Benchmark for C6H10N22O4 (P-1)

### Highest zone-center phonon (calculated without LO-TO splitting)
| source | value | notes |
|---|---|---|
| rVV10 | 3459 cm⁻¹ | calculated |
| r2SCAN+D3(BJ) | 3589 cm⁻¹ | calculated |
| HSE06+D3(BJ) | 3638 cm⁻¹ | calculated |
| PET-OMAD-S+D3(BJ) (machine-learned potential) | 3431 cm⁻¹ | calculated |
| expt. | 3417 cm⁻¹ | infrared |

### Volume
| source | value | notes |
|---|---|---|
| LDA | 9.429 Å³/atom | calculated |
| HSE06+D3(BJ) | 10.18 Å³/atom | calculated |
| PET-OMAD-S+D3(BJ) (machine-learned potential) | 9.896 Å³/atom | calculated |
| rVV10 | 9.986 Å³/atom | calculated |
| r2SCAN+D3(BJ) | 9.895 Å³/atom | calculated |
| expt. | 10.11 Å³/atom | 173 K, diffraction |